First-principles data

When Hg2Cd5S6Se (Imm2, #44) ([100] axis strained uniaxially by +1%) is calculated with Stillinger-Weber (force field) (remark: without LO-TO splitting), the maximum zone-center phonon frequency (no LO-TO splitting) is 380 cm⁻¹. When HRhS2 (Pmn21, #31) (-1% (010) biaxial strain) is calculated with HSE06+D3 (remark: without LO-TO splitting), the maximum zone-center phonon frequency (no LO-TO splitting) is 2673 cm⁻¹. When the calcium silver cadmium silicide CaAgCdSi2 (I-4m2, #119) is calculated with DFT-PBEsol (remark: without LO-TO splitting), the maximum zone-center phonon frequency (no LO-TO splitting) is 466 cm⁻¹. We ran rVV10 on As2Sb2SeSTe4 (P2/m, #10) (remark: without LO-TO splitting) and found that its maximum zone-center phonon frequency (no LO-TO splitting) is 192 cm⁻¹. When SnPb4Se2Te3 (R3m, #160) (-4.5% (0001) biaxial strain) is calculated with DFT-PBEsol (remark: without LO-TO splitting), the maximum zone-center phonon frequency (no LO-TO splitting) is 149 cm⁻¹. As measured, LaVO4 (P21/c) at ambient pressure has a highest zone-centre phonon of 882 cm⁻¹ (single crystal, polarized Raman). When the lanthanum vanadium oxide LaVO4 (P4/nbm, #125) (at p = 3 GPa) is calculated with DFT-PBEsol (remark: without LO-TO splitting), the maximum zone-center phonon frequency (no LO-TO splitting) is 815 cm⁻¹. We ran DFT-PBEsol on Mg2RaSeS2 (Immm, #71) (remark: without LO-TO splitting) and found that its maximum zone-center phonon frequency (no LO-TO splitting) is 302 cm⁻¹. We ran BEEF-vdW on H3SBr (R3m, #160) (uniaxially strained by +3% along [1-100], zero transverse strain) (remark: doubtful: it relaxed to a cell whose proportions differ from the given one's by over 8%; without LO-TO splitting) and found that its maximum zone-center phonon frequency (no LO-TO splitting) is 2194 cm⁻¹. We ran PET-OMat-S (machine-learned potential) on Ti5VNiPd intermetallic (Pmm2, #25) (+1.5% (100) biaxial strain) (remark: without LO-TO splitting) and found that its maximum zone-center phonon frequency (no LO-TO splitting) is 305 cm⁻¹. When Pb5S2Se2Te (R3m, #160) is calculated with DFT-r2SCAN (remark: without LO-TO splitting), the maximum zone-center phonon frequency (no LO-TO splitting) is 221 cm⁻¹. When Mg3ZnSTe3 (R3m) is calculated with DFT-PBEsol (remark: without LO-TO splitting), the maximum zone-center phonon frequency (no LO-TO splitting) is 297 cm⁻¹. When HgScAu2Si2 (P-6m2) (+4.5% biaxial strain in the (0001) plane, other dimensions held) is calculated with DFT-HSE06 (remark: without LO-TO splitting), the maximum zone-center phonon frequency (no LO-TO splitting) is 281 cm⁻¹. We ran DFT-PBEsol on In2BiSbS6 (Pmn21) (remark: without LO-TO splitting) and found that its maximum zone-center phonon frequency (no LO-TO splitting) is 311 cm⁻¹. We ran optB88-vdW on Ga4P2AsSb (P3m1, #156) (remark: without LO-TO splitting) and found that its maximum zone-center phonon frequency (no LO-TO splitting) is 344 cm⁻¹. When the magnesium indium tin arsenide MgIn2SnAs4 (I-42m, #121) is calculated with DFT-r2SCAN (remark: without LO-TO splitting), the maximum zone-center phonon frequency (no LO-TO splitting) is 290 cm⁻¹. We ran DFT-PBEsol on Ca2N2S (C2/c) (+1.6% uniaxial strain along [010], other dimensions held) (remark: without LO-TO splitting) and found that its maximum zone-center phonon frequency (no LO-TO splitting) is 1572 cm⁻¹.